DFT-LDA gives SrCu2P2 in I4/mmm a DOS within ~0.2 eV of EF of 0.283 states/eV per atom.
GGA-PBE gives face-centered cubic Ti (biaxially strained by +1.6% in the (111) plane) a DOS within ~0.2 eV of EF of 1.763 states/eV per atom, a Fermi-surface average of vF of 3.278 10⁵ m/s, a directionally averaged bare plasma frequency of 5.589 eV, a ħω_p,ab of 5.625 eV, a ħω_p,c of 5.516 eV and a direction-averaged ρλ of 5.716 10⁻¹⁶ Ω m². Experimentally, unstrained Ti (P63/mmc) has a plasma energy of 2.52 eV (Drude fit by eye to infrared optical constants).
GGA-PBEsol gives NiCuAl2 in P4/mmm a DOS within ~0.2 eV of EF of 0.232 states/eV per atom, a Fermi-surface average of vF of 8.836 10⁵ m/s, a G_Hill of 69.24 GPa, a Hill-averaged Young's modulus of 180.4 GPa, a stiffness matrix element C11 of 196.9 GPa and a stiffness matrix element C12 of 131.9 GPa.
GGA-PBE predicts that hcp Hf has a DOS within ~0.2 eV of EF of 0.791 states/eV per atom, a Fermi-surface average of vF of 3.994 10⁵ m/s, a G_Hill of 56.28 GPa, a Hill-averaged Young's modulus of 144.0 GPa, a stiffness matrix element C11 of 183.0 GPa and a stiffness matrix element C12 of 72.13 GPa. In the lab, it shows a shear modulus of 56 GPa (hcp), a Young's modulus of 138 GPa (hcp, 294 K), a C11 of 181.1 GPa (α, hcp, single crystal, 298 K, adiabatic) and a C12 of 77.2 GPa (α, hcp, single crystal, 298 K, adiabatic).
r²SCAN gives SrAl4 in I4/mmm a DOS within ~0.2 eV of EF of 0.225 states/eV per atom.
GGA-PBEsol gives MoNb2N3 in P-6m2 a DOS within ~0.2 eV of EF of 0.378 states/eV per atom, a directionally averaged bare plasma frequency of 4.012 eV, a ħω_p,ab of 4.349 eV, a ħω_p,c of 3.235 eV, a direction-averaged ρλ of 12.14 10⁻¹⁶ Ω m² and a resistivity–mean free path product in the basal plane of 10.97 10⁻¹⁶ Ω m².
GGA-PBE gives B2 YZn (biaxially strained by +1% in the (001) plane) a DOS within ~0.2 eV of EF of 1.127 states/eV per atom, a Fermi-surface average of vF of 2.937 10⁵ m/s, an energy relative to the unstrained structure of 1.288 meV per atom and a ⟨σ∥⟩ (tension positive) of 0.929 GPa.
LDA (VWN) gives CsCl-type YAg a DOS within ~0.2 eV of EF of 0.658 states/eV per atom and a Fermi-surface average of vF of 5.405 10⁵ m/s.
PBE+SOC predicts that hcp Zn has a DOS within ~0.2 eV of EF of 0.178 states/eV per atom and a Fermi-surface average of vF of 14.57 10⁵ m/s.
GGA-PBEsol predicts that TiC2 in P6/mmm (at the lattice parameters of TiB2) has a DOS within ~0.2 eV of EF of 0.405 states/eV per atom and a Fermi-surface average of vF of 6.565 10⁵ m/s.
GGA-PBE predicts that NiMo in Pm-3m has a DOS within ~0.2 eV of EF of 1.635 states/eV per atom and a Fermi-surface average of vF of 3.207 10⁵ m/s.
GGA-PBEsol predicts that cubic ZrAl3 has a DOS within ~0.2 eV of EF of 0.447 states/eV per atom, a Fermi-surface average of vF of 7.168 10⁵ m/s, a directionally averaged bare plasma frequency of 6.732 eV and a direction-averaged ρλ of 9.470 10⁻¹⁶ Ω m².